Simulation summary

Compound  Space group  System  Functional  Remark  Volume [Å3/atom]  measured
Ga$_4$P$_3$N  P$\bar{4}$3m, no. 215  -  GFN1-xTB (tight binding)  -  20  -
NaCl-type LaP  -  -1.5% biaxial strain in the (001) plane  PBE+D3(BJ)  -  26  unstrained LaP (Fm-3m): volume = 27.34 Å³/atom (diffraction)
AlBNAs  P-6m2  -  PBE+D3(BJ)  -  15  -
Ga3PAsSb  Imm2  -  PET-OMAD-S+D3(BJ) (machine-learned potential)  -  23  -
CaZrTa$_2$O$_8$  C2, no. 5  -  DFT (PBEsol)  -  12  -
PdPtSi  P$\bar{6}$2m, no. 189  -  PET-OMat-S (machine-learned potential)  -  15  -
Cr3Si-type Nb$_3$Al  -  +1% uniaxial strain along [110]  DFT (r2SCAN)  doubtful: the cells may differ in a second way, such as a distortion that only some of them made, so their differences needn't come from the stated change  17  -
Hf$_3$ZrN$_2$  Amm2, no. 38  -2% biaxial strain in the (001) plane  DFT (PBE)  -  15  -
MnPt$_3$O$_8$  C2/m, no. 12  -0.75% biaxial strain in the (001) plane  MACE-MPA-0 (machine-learned potential)  -  11  -
rocksalt ZrN  -  -  DFT (PBE)  -  12  volume = 11.99 Å³/atom (diffraction)
HoFe2Ni4Al6  Immm  -  DFT (PBE)  -  14  -
InF$_3$  Pm$\bar{3}$m, no. 221  -1.2% biaxial strain in the (001) plane  DFT-LDA  -  17  unstrained InF3 (R-3c): volume = 15.19 Å³/atom (diffraction)
HfZrH$_4$  P4/mmm, no. 123  -  DFT (r2SCAN)  doubtful: the cells may differ in a second way, such as a distortion that only some of them made, so their differences needn't come from the stated change  9  -
TiWRu$_2$  P4/mmm, no. 123  -  DFT (PBE)  -  15  -
V$_6$Cu$_2$CO  P4/mmm, no. 123  -1.5% biaxial strain in the (001) plane  PET-OMAD-S (machine-learned potential)  -  11  -
CuP$_2$VSe$_6$  C2, no. 5  -  rev-vdW-DF2  -  22  -
KLaRu$_2$O$_6$  P4/mmm, no. 123  -2% biaxial strain in the (100) plane  SevenNet-l3i5 (machine-learned potential)  -  12  -
Cd$_3$Hg$_2$S$_2$Te$_3$  Cm, no. 8  -  DFT-LDA  -  29  -
NiPtAgAl  F$\bar{4}$3m, no. 216  -  revPBE  -  15  -
MnCoP  Pnma  -  MACE-MPA-0 (machine-learned potential)  -  11  volume = 11.68 Å³/atom (diffraction)
Sr$_2$BiNbO$_6$  P4/mmm, no. 123  -  DFT (PBE)  -  16  -
LaNiLi  P$\bar{6}$2m, no. 189  -3.6% uniaxial strain along [0001]  DFT (PBE)  -  21  -
WReO$_6$  P4/mmm, no. 123  at 5 GPa  PET-MAD-S 1.6 (machine-learned potential)  -  13  -
Ga$_2$AsSb  P3m1, no. 156  -  DFT (PBEsol)  -  26  -
GaAl$_6$As$_6$Sb  R3m, no. 160  -  GFN1-xTB (tight binding)  -  23  -
Al$_2$Cd  I4/mmm, no. 139  -  PBE+D3(BJ)  -  18  -
fluorite-type NiSi$_2$  -  at 1.5 GPa  RPBE  -  14  NiSi2 (Fm-3m) at ambient pressure: volume = 13.17 Å³/atom (diffraction)
LiZnPS$_4$  I$\bar{4}$, no. 82  -1.5% biaxial strain in the (001) plane  SevenNet-l3i5 (machine-learned potential)  -  22  unstrained LiZnPS4 (I-4): volume = 20.96 Å³/atom (diffraction)
PbGe  P6$_3$mc, no. 186  at 4.5 GPa  DFT (PBEsol)  -  30  -
MgMn  Pm$\bar{3}$m, no. 221  -  DFT-LDA  -  15  -
ZrPt3Si3Ge  Pm  at 8 GPa  DFT (PBEsol)  -  15  -
VTa$_2$NbS$_8$  Pmmm, no. 47  -2% biaxial strain in the (001) plane  PET-OMat-S (machine-learned potential)  -  19  -